Calculated properties

| compound | space group | system | functional | formation energy [eV per atom] | measured |
|---|---|---|---|---|---|
| In2MoO5 | C2/c | - | r2SCAN+U | -1.91 | - |
| monoclinic magnesium titanium oxide (MgTi<sub>2</sub>O<sub>5</sub>) | No. 12 | NSP calculation | r2SCAN+U | -3.15 | MgTi2O5 (Cmcm): formation enthalpy -2509 kJ/mol (298 K, NIST-JANAF thermochemical tables) |
| orthorhombic chromium ruthenium telluride (CrRuTe<sub>3</sub>) | No. 31 | - | r2SCAN+rVV10 | -0.36 | - |
| Mn<sub>2</sub>Ti Laves phase | - | - | r2SCAN meta-GGA | -0.13 | formation enthalpy -86.75 kJ/mol (298 K, drop calorimetry) |